Computed values

formula, space group, case, method, remark, result, lab value
ordered GeZr0.5Ti0.5O3, #225, -, LDA, -, E_f -2.33 eV/atom, -
ordered Ta0.25Nb0.75P, #5, -, PBEsol, -, E_f -1.09 eV/atom, -
MgZrO3, P4mm, -, LDA, doubtful, cell volume per atom 13.5 Å³ per atom, -
T1-phase sodium niobate, -, -, HSE06@PBE, -, calculated smallest valence-to-conduction band gap at the same k-point 3.643 eV, "NaNbO3 (Pbcm): smallest direct gap = 4.45 eV (295 K, spectroscopic ellipsometry)"
ordered WSe1.5Te0.5, #156, +2.4% [1-100] uniaxial strain, rev-vdW-DF2, -, length of lattice vector a 3.416 Å; lattice parameter c 13.29 Å; ρ 9.183 g/cc; ⟨dNN⟩ 2.582 Å; shortest W nearest-neighbour distance 2.550 Å; maximum distance from W to its first-shell neighbors 2.734 Å, -
hcp Ir, P63/mmc, -, GFN1-xTB (tight binding), without LO-TO splitting, top zone-centre optical mode 104 cm^-1, -
ordered Hf0.25Zr0.25Ti0.5O2, #3, -, PBE, -, cell volume per atom 13.0 Å³ per atom, -
CNb2, #164, -, PBEsol, -, ab-plane ρ × λ 18.75 10⁻¹⁶ Ω m²; ρλ along the c-axis 19.39 10⁻¹⁶ Ω m²; Poisson's ratio (Voigt–Reuss–Hill average) 0.387; vL (polycrystal) 6.262 km/s; transverse elastic wave velocity in the polycrystal 2.693 km/s; Debye characteristic temperature from elastic data 377.8 K, "NbC0.5 (alloy, rhombic): Debye temperature = 662 K (calorimetric)"
ordered In0.2Ga0.4Al0.4Sb, #160, -, PBEsol, -, E_f -0.09 eV/atom, -
InGa3N4, P63mc, +2.25% shear strain between [1-100] and [0001], PBE+D3(BJ), -, calculated smallest valence-to-conduction band gap at the same k-point 1.208 eV, "In0.25Ga0.75N (alloy, wurtzite, P63mc): band gap = 2.71 eV (film, spectroscopic ellipsometry)"
InGaSe2Te, #160, -, PBE+D3(BJ), -, cell volume per atom 24.8 Å³ per atom, -
lanthanum titanium trioxide (LaTiO3), #164, -, r²SCAN, -, highest spin moment of any atom 0.000 μB, "LaTiO3 (orthorhombic perovskite, GdFeO3-type, Pnma): ordered moment = 0.57 μB (for Ti, neutron powder diffraction)"